DFT-PBE gives tetragonal BaTiO₃ (P4mm) an average volume per atom of 13.3 Å3/atom. Measurements on it find a volume of 12.85 Å³/atom (diffraction). PBE+D3(BJ) gives MgAl₂ (Fmmm) a mean density of states in a window of roughly ±0.4 eV centred on EF of 0.392 states/eV per atom. DFT-r2SCAN gives Sn₂Pb₃CGe₄ (R3m) (remark: doubtful: it includes the strain energy of another functional's geometry) a formation energy per atom of 0.45 eV/atom. DFT (LDA) predicts that CaTaCo₅Ni₅ (Cmm2) has a mean density of states in a window of roughly ±0.4 eV centred on EF of 1.307 states/eV per atom, a spin polarization ratio near the Fermi energy of -42.53 % and a largest single-site spin moment (m_max) of 1.451 Bohr magnetons. DFT-PBEsol predicts that La2IrAuSi2 (Imm2) (+3% uniaxial strain along [100]) has an average volume per atom of 22.2 Å3/atom. DFT-PBE predicts that Fe2GeS4 (Fd-3m) (-1.6% biaxial strain in the (001) plane) has a mean density of states in a window of roughly ±0.4 eV centred on EF of 0.498 states/eV per atom. DFT-PBE gives rutile GeO₂ (biaxial ε∥ = +0.75%, (001) plane) an average volume per atom of 9.9 Å3/atom. In experiments on unstrained GeO2 (P42/mnm), the volume is 9.21 Å³/atom (diffraction). DFT-PBEsol predicts that Fe₂Pt₃Ni₃ (P-4m2) has a magnetic moment of 1.19 μB per atom. rev-vdW-DF2 gives B₂NP (P-6m2) (remark: without LO-TO splitting) a highest optical phonon frequency at Γ of 1333 cm^-1. DFT-PBE predicts that Hg₃PO₄Br (P2₁3) has a formation energy per atom of -1.27 eV/atom. DFT-PBEsol predicts that Hf5ZrCN5 (Cm) (-1.6% uniaxial strain along [001]) has a mean density of states in a window of roughly ±0.4 eV centred on EF of 0.277 states/eV per atom, a strain energy of 3.596 meV per atom and a longitudinal stress in uniaxial tension (+) or compression (−) of -6.406 GPa. MACE-MPA-0+D3(BJ) (machine-learned potential) gives Sr₂ZrSnO₆ (Amm2) a B0 of 143 GPa. DFT-PBE gives β-quartz SiO₂ (biaxial ε∥ = +2%, (11-20) plane) a strain energy of 6.950 meV per atom and a mean in-plane stress σ∥ (positive = tensile) of 4.047 GPa. DFT-PBEsol gives SnHfO₄ (P-42₁m) (+3% uniaxial strain parallel to [110]) a computed Eg (direct) of 2.394 eV. rev-vdW-DF2 gives monoclinic NaN₃ (at a pressure of 4.5 GPa) an average volume per atom of 12.2 Å3/atom. DFT (LDA) gives rock salt PbTe (Fm-3m) a B0 of 52 GPa. Experimentally, it has a bulk modulus of 41 GPa (rock-salt). PET-OMat-S (machine-learned potential) predicts that VSnTe4 (P-3m1) (remark: doubtful: it includes the strain energy of another functional's geometry) has a formation energy per atom of -0.14 eV/atom. DFT-PBEsol gives MnVAs₂Br₂ (Pm) a magnetic moment of 0.66 μB per atom. optB88-vdW gives ordered CdSe₀.₈Te₀.₂ (I-4m2) a computed electronic band gap of 0.26 eV. When CdSe0.8Te0.2 (alloy, P63mc) is measured, the band gap is 1.56 eV (film, optical absorption). DFT-PBEsol gives In₄PbI₆ (Pbam) a ρ of 5.898 g cm⁻³, a mean NN distance of 3.253 Å, an a of 9.675 Å, a unit-cell parameter b of 18.08 Å, a unit cell dimension c of 4.596 Å and an In-site bond length averaged over the 9 nearest neighbours of 3.526 Å. DFT-PBE gives ordered Mg₀.₂Zn₀.₈S (R3m) (biaxial ε∥ = +1%, (0001) plane) a relative change in the (0001) interplanar spacing of -0.606 %. WC predicts that L12 PtNi3 (Pm-3m) (on the lattice of MnNi3) has a computed electronic band gap of 0.00 eV. DFT-r2SCAN predicts that CoVS₄ (Cmmm) has a computed electronic band gap of 0.00 eV. DFT (LDA) gives CsCl-type AuLi (Pm-3m) a mean density of states in a window of roughly ±0.2 eV centred on EF of 0.241 states/eV per atom and a ⟨vF⟩ of 10.95 10⁵ m/s.